First-principles data

| formula | symmetry | system | functional | remark | calculated smallest direct gap [eV] | measured |
|---|---|---|---|---|---|---|
| Mg5Zn3Se8 | R3m | - | HSE06 | - | 1.426 | - |
| Ga2AlN3 | Immm, orthorhombic | +1% uniaxial strain parallel to [001] | r2SCAN+D3(BJ) | - | 1.873 | Ga2AlN3 (alloy, P63mc): band gap = 4.09 eV (film, photoluminescence peak) |
| Sr3O2Se | P-3m1, trigonal | keeping the Sr3O2S lattice | mBJ | - | 3.460 | - |
| In2GaPSb2 | I-4m2, tetragonal | uniaxial [001] strain of +2%, laterally clamped | PBE0 | - | 0.860 | - |
| SrPbZr2O6 | P4/mmm, tetragonal | keeping the SrPbTi2O6 lattice | PBEsol | - | 3.443 | - |
| AgBiOTe | P4/nmm, tetragonal | - | PBEsol | doubtful: the gap is so narrow that the bands may be crossed or inverted | 0.416 | - |
| ordered Cd0.5Zn0.5Se | P3m1, trigonal | +1.5% uniaxial strain parallel to [0001] | PBE0@PBE | - | 2.252 | unstrained Cd0.5Zn0.5Se (alloy, F-43m): band gap = 2.1 eV (experimental value quoted from Adachi's 2009 compilation) |
| ordered ZnSe0.2Te0.8 | Imm2, orthorhombic | - | r²SCAN | - | 1.578 | - |
| Sn2WSiO8 | R3m, rhombohedral | P = 2 GPa | HSEsol | - | 3.328 | - |
| RbCl | Pm-3m, cubic | (111) biaxial strain, ε∥ = +3%, ε⊥ = 0 | GW (G₀W₀@PBE) | - | 7.403 | unstrained RbCl (rocksalt, Fm-3m): band gap = 8.2 eV (80 K, direct, Γ15(3/2)-Γ1 interband threshold, optical absorption) |
| beta-quartz SiO2 | - | - | GW (G₀W₀@PBEsol) | - | 8.874 | SiO2 (P42/mnm): optical gap = 8.75 eV (single crystal, 290 K, optical absorption threshold) |
| InAl2N3 | P3m1 | on the lattice of GaAl2N3 | HSE06@PBE | - | 2.768 | - |
| Ge3Si11 | R3m, rhombohedral | +0.5% uniaxial strain parallel to [0001] | GFN1-xTB (tight binding) | - | 0.953 | - |
| ordered Mg0.5Zn0.5O | R3m, rhombohedral | (0001) plane strained biaxially by -0.8% | PBE+D3 | - | 1.575 | Mg0.5Zn0.5O (alloy, P63mc): band gap = 4.5 eV (film) |
| TiSiO4 | Cmmm | - | GW (G₀W₀@PBE) | - | 2.712 | - |
| hexagonal LaBr3 | P63/m | - | LDA | - | 2.973 | band gap = 5.3 eV |
| CuPt-ordered Ga2PAs | R3m | +0.8% uniaxial strain along [0001] | HSE06 | - | 1.574 | GaP0.5As0.5 (alloy, F-43m): smallest direct gap = 2.04 eV (polycrystal, 1e+17 carriers per cm³, 300 K, electroreflectance) |
| In3TeSeS | Cm | - | HSE06@PBE | - | 1.106 | - |
| CsRbSiBrI5 | Imm2, orthorhombic | (001) biaxial strain, ε∥ = +2.4%, ε⊥ = 0 | HSE06@PBE | - | 1.251 | - |
| W2MoO9 | Cmmm, orthorhombic | -1.5% uniaxial strain parallel to [010] | PBE | - | 0.992 | - |
| ZrSnS2Se2 | P3m1 | -2% uniaxial strain along [1-100] | HSE06@PBE | - | 1.947 | - |
| Sn3S2Se4 | - | sheet | GLLB-SC | - | 1.668 | - |
| ScPb2TaO6 | Amm2 | - | PBEsol0 | - | 4.512 | - |
| cubic CsPbBr3 | Pm-3m, cubic | - | PBE | - | 1.696 | - |
| CuPt-ordered InP0.5As0.5 | R3m, rhombohedral | - | PBEsol | doubtful: the gap is so narrow that the bands may be crossed or inverted | 0.038 | - |
| MoSTe | P63mc | - | vdW-DF2 | - | 1.071 | - |
| NaSbTe2 | R-3m, rhombohedral | - | PBE | - | 1.076 | NaSbTe2 (alloy, Fm-3m): band gap = 0.47 eV |
| Y2NAs | P3m1, trigonal | - | r²SCAN | - | 1.721 | - |
| Sb2Te3 | - | sheet, biaxial in-plane strain ε = -1% | HSE06@PBE | - | 1.271 | - |
| ordered Mg0.5Zn0.5Se | P3m1, trigonal | - | PBE | - | 1.686 | - |
| Mg2PCl | R3m | - | HSE06 | - | 1.003 | - |
| ordered ZnS0.5Te0.5 | P3m1, trigonal | - | GW (G₀W₀@PBEsol) | - | 1.111 | - |